DFT-PBEsol gives cubic hafnium(IV) oxide (remark: doubtful: it includes the strain energy of another functional's geometry) a heat of formation of -3.60 eV/atom. In the lab, HfO2 (phase not stated) shows a formation enthalpy of -271.5 kcal/mol, or -3.924 eV/atom (298 K).

DFT-PBE gives Ge7S3Se4 [R3m] (R3m order with 43% unlike pairs) a heat of formation of -0.26 eV/atom.

PET-OMat-S (machine-learned potential) predicts that Heusler Co2MnSi [Fm-3m] has a heat of formation of -0.45 eV/atom. In experiments on Co2MnSi (Fm-3m), the formation enthalpy is -169 kJ/mol (at 298 K, by direct synthesis calorimetry).

BLYP predicts that SnIn3 [Cm] has a heat of formation of 0.05 eV/atom.

r2SCAN+D3(BJ)-ATM predicts that Pt3TiSSe7 [P3m1] (remark: doubtful: it includes the strain energy of another functional's geometry) has a heat of formation of -0.67 eV/atom.

SevenNet-0+D3(BJ) (machine-learned potential) predicts that ZnSrPF [P4/nmm] has a heat of formation of -1.92 eV/atom.

PBE+U predicts that FeMnZn2F10 [P21/c] has a heat of formation of -2.64 eV/atom.

PET-MAD-S 1.6 (machine-learned potential) predicts that In4GaP3As2 [R3m] has a heat of formation of -0.36 eV/atom.

MACE-MPA-0 (machine-learned potential) gives ZrTi2C3 [I4/mmm] a heat of formation of -0.80 eV/atom.

DFT-r2SCAN predicts that ZrAl2BaO6 [R32] (remark: doubtful: it includes the strain energy of another functional's geometry) has a heat of formation of -3.20 eV/atom.

DFT-PBE gives CaBaF4 [R-3m] a heat of formation of -3.85 eV/atom.

DFT-PBE gives TaGe3 [Pm-3n] a heat of formation of 0.24 eV/atom.